DFT results

At the GGA-PBEsol level, rock-salt CdS (Fm-3m) (remark: doubtful: the gap is so narrow that the bands may be crossed or inverted) shows a calculated E<sub>g</sub>^dir of 1.825 eV. In the lab, CdS (P63mc) shows a band gap of 2.4 eV (295 K).
According to SevenNet-0 (machine-learned potential), tetragonal TiRuO<sub>4</sub> (P-42<sub>1</sub>m, tetragonal) (+1% uniaxial strain along [001], other dimensions held) has a lowest optical phonon frequency at Γ (imaginary shown as negative) of 92.82 1/cm.
According to MACE-MPA-0 (machine-learned potential), hexagonal Ga<sub>2</sub>InBN<sub>4</sub> (P-6m2, hexagonal) (remark: doubtful: it includes the strain energy of another functional's geometry) has a heat of formation of 0.55 eV per atom.
At the GGA-PBEsol level, tetragonal ordered CdSe<sub>0.5</sub>Te<sub>0.5</sub> (P-4m2, tetragonal) shows a volume of 31.2 Å³ per atom.
According to PET-OMat-S (machine-learned potential), monoclinic Cd<sub>5</sub>HgSTe<sub>5</sub> (Cm, monoclinic) has a volume of 34.6 Å³ per atom.
According to GGA-PBEsol, rhombohedral Mg<sub>4</sub>Zn<sub>3</sub>O<sub>7</sub> (R3m, rhombohedral) (-0.5% biaxial strain in the (0001) plane) has a unit cell dimension a of 2.985 angstrom, a c lattice constant of 51.43 angstrom, a density of 5.089 g/cm3, a mean nearest-neighbour distance of 2.106 angstrom, a shortest O–X distance (X in the first shell) of 2.092 angstrom and a first-shell O bond distance (max.) of 2.135 angstrom.
According to GGA-PBE, trigonal In<sub>5</sub>Al<sub>3</sub>N<sub>4</sub>P<sub>4</sub> (P3m1, trigonal) (+2% biaxial strain in the (0001) plane) has a strain energy per atom of 7.140 meV/atom and a mean in-plane stress σ<sub>∥</sub> (positive = tensile) of 3.026 GPa.
According to GGA-PBEsol, rhombohedral TlVCGe (R3m, rhombohedral) (on the lattice of InVCGe) has a mean nearest-neighbour distance of 2.058 angstrom and a Tl-site bond length averaged over the 3 nearest neighbours of 2.254 angstrom.
At the GGA-PBE level, orthorhombic ZrTa<sub>2</sub>NbN<sub>4</sub> (Cmmm, orthorhombic) shows a heat of formation of -1.12 eV per atom.
At the GGA-PBE level, trigonal InBSb<sub>2</sub> (P3m1, trigonal) shows a polycrystalline shear wave velocity of 1.930 km/s and an elastic-constant Debye temperature T<sub>D</sub> of 214.4 K.
According to GW (G0W0 from PBEsol), cubic BYNO (Fm-3m, cubic) has a calculated energy band gap of 4.47 eV. Experiment gives Ba2YNbO6 (Fm-3m) a band gap of 3.8 eV (powder, diffuse reflectance).
According to r2SCAN+D3(BJ), trigonal TiSSe (P3m1, trigonal) (on the lattice of HfSSe) has an incompressibility of 17 GPa.